We ran PBEsol ΔSCF on r2SCAN+rVV10 geometries on a C atom (bonded to 3 H and C; one of 2 alike) of gaseous propane (C3H8) (isolated molecular species) and found that its core-level C 1s binding energy (from the vacuum level, calibrated to one measured line) is 290.56 eV and its core-level C 1s binding-energy shift (relative to C bonded to 4 H in gaseous CH4) is -0.28 eV.
We ran DFT-r2SCAN on La2Zn3Ge6 (lanthanum zinc germanide) (Cmcm) (c < a < b setting) and found that its lattice constant a is 6.002 Å, its lattice constant b is 24.942 Å and its lattice constant c is 5.995 Å. Measurements on it find a = 5.969, b = 24.987, c = 5.958 Å (293 K, diffraction, on the paper's own axes).
When an O atom (neighbours Ga at 1.84 Å (which has 4 O), In at 2.03 Å (5 O), In at 2.21 Å (6 O)) in amorphous In-Ga oxide (In:Ga = 1:1) (defect-free, quenched sample 2, rearranged to a lower form, 1 eV broadening, energy scale calibrated to ZnO's measured peak) is calculated with r2SCAN with half a core hole (remark: such values missed their lab check; a learned potential made the glass), the onset of the O K-edge absorption (where the cross-section reaches 0.25 Mb) is 531.87 eV, the centroid of the O K-edge absorption (over 528 to 548 eV) is 538.60 eV, the peak energy of the O K-edge absorption (1st of 3 peaks) is 536.2 eV, the peak energy of the O K-edge absorption (2nd of 3 peaks) is 538.7 eV and the peak energy of the O K-edge absorption (3rd of 3 peaks) is 544.4 eV.
We ran DFT-HSE06 on polar orthorhombic (Pca21) ZrO2 with La on 6.25% of the cation sites and W on 3.12% of the cation sites (stress-free, one quasi-random Zr29La2WO64 cell, single domain, axis 1 the long one and 3 along the polarization as counted from fluorite) (remark: not checked against measurements) and found that its elastic constant C11 is 266 GPa, its elastic constant C22 is 360 GPa, its elastic constant C33 is 365 GPa, its elastic constant C23 is 122 GPa, its elastic constant C13 is 82 GPa and its elastic constant C12 is 101 GPa.